1. F10RbSc3 in Pmma: r2SCAN meta-GGA (remark: has imaginary modes; without LO-TO splitting) ω_max(Γ) 597 1/cm
2. C4H12AgNS5 in Cc: r2SCAN+rVV10 (remark: without LO-TO splitting) ω_max(Γ) 3151 1/cm
3. GdRh3C in Pm-3m: r2SCAN meta-GGA (remark: without LO-TO splitting) ω_max(Γ) 305 1/cm
4. Ba2FeLaO6 in Fm-3m: r2SCAN+U (remark: without LO-TO splitting) ω_max(Γ) 675 1/cm
5. Ba2CoH6O6 in P21/c: r2SCAN+U (remark: without LO-TO splitting) ω_max(Γ) 3711 1/cm
6. ThPo2Br2 in C2/m: r2SCAN+rVV10 (remark: without LO-TO splitting) ω_max(Γ) 167 1/cm
7. B2Ba3O12Ti3 in P-62m: r2SCAN meta-GGA (remark: has imaginary modes; without LO-TO splitting) ω_max(Γ) 1326 1/cm
8. Ge2MgNiO6 in C2/c: r2SCAN+U (remark: without LO-TO splitting) ω_max(Γ) 840 1/cm
9. AuIrS2 in R-3m: r2SCAN meta-GGA (remark: without LO-TO splitting) ω_max(Γ) 458 1/cm
10. 4H-NbSe2 in P-6m2: r2SCAN+rVV10 (remark: without LO-TO splitting) ω_max(Γ) 301 1/cm
11. Bi5LaO9 in Cm: r2SCAN+rVV10 (remark: has imaginary modes; without LO-TO splitting) ω_max(Γ) 608 1/cm
12. As2CaH4O8 in P-1: r2SCAN meta-GGA (remark: has imaginary modes; without LO-TO splitting) ω_max(Γ) 3538 1/cm
13. Cr4Se8Sn in R-3m: r2SCAN meta-GGA (remark: without LO-TO splitting) ω_max(Γ) 264 1/cm
14. FKO6Te3 in R-3: r2SCAN meta-GGA (remark: without LO-TO splitting) ω_max(Γ) 734 1/cm
15. Ru5Si3 in Pbam: r2SCAN meta-GGA (remark: without LO-TO splitting) ω_max(Γ) 421 1/cm
16. β-NaO7P2Ti: r2SCAN+U (remark: without LO-TO splitting) ω_max(Γ) 1251 1/cm
17. F12K2OZr3 in R-3m: r2SCAN meta-GGA (remark: without LO-TO splitting) ω_max(Γ) 667 1/cm
18. BO4V in I-4: r2SCAN meta-GGA (remark: without LO-TO splitting) ω_max(Γ) 1068 1/cm
19. BaCaCoO4 in P21/m: r2SCAN+U (remark: has imaginary modes; without LO-TO splitting) ω_max(Γ) 745 1/cm
20. AgBiMo2O8 in I-4m2: r2SCAN meta-GGA (remark: has imaginary modes; without LO-TO splitting) ω_max(Γ) 940 1/cm
21. Zn2MnS3 in Cc: r2SCAN meta-GGA (remark: without LO-TO splitting) ω_max(Γ) 329 1/cm
22. CrP2S6 in R3: r2SCAN+rVV10 (remark: without LO-TO splitting) ω_max(Γ) 560 1/cm
23. KMgP in P4/nmm: r2SCAN meta-GGA (remark: without LO-TO splitting) ω_max(Γ) 347 1/cm
24. tetragonal spinel Cr2FeO4: r2SCAN+U (remark: without LO-TO splitting) ω_max(Γ) 680 1/cm [expt.: Cr2FeO4 (Fd-3m): highest zone-centre phonon = 674 cm⁻¹ (single crystal, Raman)]
25. CaFe4O16P4 in P1: r2SCAN+U (remark: without LO-TO splitting) ω_max(Γ) 1162 1/cm
26. ilmenite-type NiMnO3 in R-3: r2SCAN+U (remark: without LO-TO splitting) ω_max(Γ) 677 1/cm
27. Ca2NCl in R-3m: r2SCAN meta-GGA (remark: without LO-TO splitting) ω_max(Γ) 439 1/cm
28. CrO6TiV in P42nm: r2SCAN+U (remark: has imaginary modes; without LO-TO splitting) ω_max(Γ) 806 1/cm
29. CaF4Fe in C2/c: r2SCAN+U (remark: without LO-TO splitting) ω_max(Γ) 469 1/cm
30. O4VZr in I41md: r2SCAN+U (remark: has imaginary modes; without LO-TO splitting) ω_max(Γ) 791 1/cm
31. ScSiTe3 in P-31m: r2SCAN+rVV10 (remark: without LO-TO splitting) ω_max(Γ) 518 1/cm
32. CoGeLa2O6 in P21/c: r2SCAN+U (remark: without LO-TO splitting) ω_max(Γ) 693 1/cm